1. CuSe (space group P63mc): DFT (PBEsol) (remark: without LO-TO splitting) highest-frequency Γ mode without LO–TO splitting 234 cm⁻¹; vs measured: CuSe (hexagonal CuSe, P63/mmc): highest zone-centre phonon = 262 cm⁻¹ (powder, micro-Raman spectroscopy)
2. alpha-SnO, biaxial ε_∥ = +1.5%, (001) plane: PBE+D3(BJ) (remark: without LO-TO splitting) highest-frequency Γ mode without LO–TO splitting 425 cm⁻¹
3. CuAl (space group P-6m2): PET-OMat-S (machine-learned potential) (remark: without LO-TO splitting) highest-frequency Γ mode without LO–TO splitting 305 cm⁻¹
4. Hg8S3Se3Te2 (space group P3m1): DFT-LDA (remark: without LO-TO splitting) highest-frequency Γ mode without LO–TO splitting 267 cm⁻¹
5. PbZrO3 (space group Amm2), -1.5% biaxial strain in the (100) plane: PET-MAD-S 1.6 (machine-learned potential) (remark: without LO-TO splitting) highest-frequency Γ mode without LO–TO splitting 592 cm⁻¹
6. Al3PAsSb (space group P3m1), on the lattice of Ga3PAsSb: PET-MAD-S 1.6 (machine-learned potential) (remark: without LO-TO splitting) highest-frequency Γ mode without LO–TO splitting 422 cm⁻¹
7. CuNi2S4 (space group Fd-3m): SevenNet-0 (machine-learned potential) (remark: without LO-TO splitting) highest-frequency Γ mode without LO–TO splitting 450 cm⁻¹
8. Au4C3 (space group R-3m): PET-OMat-S (machine-learned potential) (remark: doubtful: it relaxed to a cell whose proportions differ from the given one's by over 8%; without LO-TO splitting) highest-frequency Γ mode without LO–TO splitting 498 cm⁻¹
9. MgSnCSe (space group R3m): DFT (PBEsol) (remark: without LO-TO splitting) highest-frequency Γ mode without LO–TO splitting 641 cm⁻¹
10. Ba2ZrSnO6 (space group Fm-3m), on the lattice of Ba2TiSnO6: DFT (PBEsol) (remark: without LO-TO splitting) highest-frequency Γ mode without LO–TO splitting 870 cm⁻¹
11. cubic double perovskite Sr2ZnWO6: PET-OMat-S (machine-learned potential) (remark: without LO-TO splitting) highest-frequency Γ mode without LO–TO splitting 830 cm⁻¹; vs measured: Sr2ZnWO6 (P21/c): highest zone-centre phonon = 855 cm⁻¹ (powder, Raman)
12. Al2Cu (space group P-3m1): DFT (PBEsol) (remark: without LO-TO splitting) highest-frequency Γ mode without LO–TO splitting 344 cm⁻¹
13. L10 FePt (space group P4/mmm): EAM (force field) (remark: without LO-TO splitting) highest-frequency Γ mode without LO–TO splitting 232 cm⁻¹
14. TiSTe, sheet: r2SCAN meta-GGA (remark: without LO-TO splitting) highest-frequency Γ mode without LO–TO splitting 353 cm⁻¹
15. ScCu2GaO4 (space group P-3m1): MACE-MPA-0+D3(BJ) (machine-learned potential) (remark: without LO-TO splitting) highest-frequency Γ mode without LO–TO splitting 701 cm⁻¹
16. rock-salt MgS: DFT-LDA (remark: without LO-TO splitting) highest-frequency Γ mode without LO–TO splitting 254 cm⁻¹; vs measured: highest zone-centre phonon = 240 cm⁻¹ (infrared spectroscopy)
17. TiPt2NiSi4 (space group Pm): MACE-MPA-0 (machine-learned potential) (remark: without LO-TO splitting) highest-frequency Γ mode without LO–TO splitting 340 cm⁻¹
18. Fe3AlO6 (space group R3): PET-OMat-S (machine-learned potential) (remark: without LO-TO splitting) highest-frequency Γ mode without LO–TO splitting 649 cm⁻¹
19. Nb3VC2 (space group P3m1), sheared by +3.6% between the [0001] and [11-20] axes: PET-OMat-S (machine-learned potential) (remark: without LO-TO splitting) highest-frequency Γ mode without LO–TO splitting 632 cm⁻¹
20. 2H-SiC, biaxial ε_∥ = -2%, (11-20) plane: MACE-MPA-0 (machine-learned potential) (remark: without LO-TO splitting) highest-frequency Γ mode without LO–TO splitting 884 cm⁻¹; vs measured: unstrained SiC (3C (zinc blende), F-43m): highest zone-centre phonon = 797.5 cm⁻¹ (292 K, FTIR reflectance)
21. bütschliite K2CaC2O6, biaxial ε_∥ = -2%, (10-10) plane: DFT (PBEsol) (remark: without LO-TO splitting) highest-frequency Γ mode without LO–TO splitting 1430 cm⁻¹; vs measured: unstrained K2CaC2O6 (R-3m): highest zone-centre phonon = 1401 cm⁻¹ (Raman spectroscopy)
22. BP (space group Fmm2): GFN1-xTB (tight binding) (remark: without LO-TO splitting) highest-frequency Γ mode without LO–TO splitting 917 cm⁻¹; vs measured: BP (zinc blende, F-43m): highest zone-centre phonon = 794 cm⁻¹ (300 K, Raman scattering)
23. Ru3Cu (space group Pmm2): DFT (PBEsol) (remark: without LO-TO splitting) highest-frequency Γ mode without LO–TO splitting 258 cm⁻¹
24. L12 ScIn3: DFT (PBE) (remark: without LO-TO splitting) highest-frequency Γ mode without LO–TO splitting 178 cm⁻¹
25. TiZrTaV (space group Pmm2): MACE-MPA-0 (machine-learned potential) (remark: without LO-TO splitting) highest-frequency Γ mode without LO–TO splitting 174 cm⁻¹
26. SC16 CuBr, 4 GPa: PET-OMAD-S (machine-learned potential) (remark: without LO-TO splitting) highest-frequency Γ mode without LO–TO splitting 224 cm⁻¹; vs measured: CuBr (F-43m) at ambient pressure: highest zone-centre phonon = 138 cm⁻¹ (single crystal, 80 K, Raman)
27. HgZnTe2 (space group P3m1): DFT (PBEsol) (remark: without LO-TO splitting) highest-frequency Γ mode without LO–TO splitting 172 cm⁻¹
28. MoAs (space group I41md), on the lattice of TaAs: PET-MAD-S 1.6 (machine-learned potential) (remark: without LO-TO splitting) highest-frequency Γ mode without LO–TO splitting 248 cm⁻¹
29. Tl2ClI, two-dimensional (2D) nanosheet, biaxial strain ε_∥ = +1.5%: DFT (PBE) (remark: without LO-TO splitting) highest-frequency Γ mode without LO–TO splitting 143 cm⁻¹
30. RbLaS2 (space group R-3m), biaxial ε_∥ = -1.2%, (10-10) plane: DFT (PBEsol) (remark: without LO-TO splitting) highest-frequency Γ mode without LO–TO splitting 241 cm⁻¹
31. 4H-ZnS (space group P63mc), biaxial ε_∥ = +1.6%, (0001) plane: DFT (PBE) (remark: without LO-TO splitting) highest-frequency Γ mode without LO–TO splitting 319 cm⁻¹; vs measured: unstrained ZnS (F-43m): highest zone-centre phonon = 277.5 cm⁻¹ (16 K, Raman scattering)
32. TiTa (space group Cmmm): DFT-LDA (remark: without LO-TO splitting) highest-frequency Γ mode without LO–TO splitting 167 cm⁻¹